HSE06 predicts that Sn2GeCdSe4 (Pm) (on the lattice of Sn2GeZnSe4) has a calculated VBM–CBM gap of 0.00 eV. Experiment gives unstrained CaSnO3 (R-3) a band gap of 4.4 eV (powder, optical absorption). TPSSh predicts that ilmenite-type calcium stannate (-4.5% biaxial strain in the (0001) plane, other dimensions held) has a calculated VBM–CBM gap of 5.00 eV. N12-SX predicts that trigonal Au₂Ca₂AsSb (P3m1, #156) (+3% biaxial strain in the (0001) plane) has a calculated VBM–CBM gap of 0.00 eV. Measurements on CoGe2 (phase not stated) find a band gap of 0 eV (metallic, no gap). rVV10 predicts that tetragonal cobalt digermanide (I4/mcm, #140) has a calculated VBM–CBM gap of 0.00 eV.